At the HSE06+D3(BJ) level, HgSbP (P3m1) shows a theoretical band gap of 0.00 eV.
At the PBEsol level, Ti2HfGeC4 (P3m1) (keeping the HfTi2SiC4 lattice) shows a theoretical band gap of 0.61 eV.
According to PBEsol, PtFrF6 (R-3m) has a theoretical band gap of 0.00 eV.
According to HISS, MgTe (F-43m) has a theoretical band gap of 3.70 eV. Measurements on it find a band gap of 3.4 eV (zincblende, direct, low temperature).
At the r2SCAN level, CuAg5 (P-3m1) shows a theoretical band gap of 0.00 eV.
At the HSE06 level, MgAg3 (Pmmm) shows a theoretical band gap of 0.00 eV.
According to rMS-RPBEl, Ag6As2O6SeS (R3) has a theoretical band gap of 0.77 eV.
At the HSE06 level, SnSc2Se (R-3m) (keeping the Sc2GeSe lattice) shows a theoretical band gap of 0.00 eV.
At the HSE06 level, C54-TiSi2 (+1.2% strain applied along the [100] axis) shows a theoretical band gap of 0.00 eV. As measured, unstrained TiSi2 (Fddd) has a band gap of 0 eV (a metal, no gap).
At the AM05 level, Sc2S3 (R-3) (at 0.5 GPa) shows a theoretical band gap of 1.32 eV. Experimentally, Sc2S3 (Fddd) at ambient pressure has a band gap of 2.8 eV.
According to vdW-DF, SnHgCu2S4 (I-42m) (+1% strain applied along the [110] axis) has a theoretical band gap of 0.00 eV. Experimentally, unstrained SnHgCu2S4 (I-42m) has an optical gap of 0.9 eV (at an unstated temperature).
According to HISS, Hf2ZrSe4Te2 (P3m1) (remark: doubtful) has a theoretical band gap of 0.27 eV.